Computed values

Calculations on NiAgIn₄ [P4/mmm, tetragonal] (external pressure of 1.5 GPa) with HSE06 (remark: without LO-TO splitting) yield a top zone-centre optical mode of 190 cm^-1.

Calculations on Al₂RuGa₃ [R3̄m, rhombohedral] with PBEsol (remark: without LO-TO splitting) yield a top zone-centre optical mode of 354 cm^-1.

Calculations on cuprite (copper(I) oxide) with PBEsol (remark: without LO-TO splitting) yield a top zone-centre optical mode of 654 cm^-1. As measured, it has a highest zone-centre phonon of 605 cm⁻¹ (cuprite, single crystal, infrared reflectance with Kramers-Kronig transformation).

With r²SCAN, we obtain for Ba₄SiGeO₈ [Pmn2₁, orthorhombic] (external pressure of 4 GPa) (remark: without LO-TO splitting) a top zone-centre optical mode of 932 cm^-1.